orthorhombic Ru$_{3}$Ba$_{4}$O$_{10}$ [Cmce, no. 64] by r2SCAN -> second-order elastic constant C$_{66}$ 44.0 GPa
orthorhombic SnSe [Pnma, no. 62] by r2SCAN -> second-order elastic constant C$_{66}$ 15.7 GPa
alpha-Ti$_{2}$O$_{3}$ by r2SCAN -> second-order elastic constant C$_{66}$ 99.7 GPa
calcite CaCO3 [R-3c] by r2SCAN -> second-order elastic constant C$_{66}$ 47.5 GPa [measured: C66 = 43.3 GPa (calcite, single crystal)]
β-SiC by r2SCAN -> second-order elastic constant C$_{66}$ 263 GPa
Ir by r2SCAN -> second-order elastic constant C$_{66}$ 278 GPa
cubic perovskite MnTlCl$_{3}$ [Pm$\bar{3}$m, no. 221] by r2SCAN -> second-order elastic constant C$_{66}$ 18.2 GPa
tetragonal CuBiOSe [P4/nmm, no. 129] by r2SCAN -> second-order elastic constant C$_{66}$ 43.7 GPa
spherocobaltite (CoCO$_{3}$) by r2SCAN -> second-order elastic constant C$_{66}$ 73.6 GPa
gray As [R$\bar{3}$m, no. 166] by r2SCAN (remark: it relaxed far from the starting structure) -> second-order elastic constant C$_{66}$ 47.2 GPa [measured: C66 = 50 GPa (single crystal, ultrasonic pulse echo)]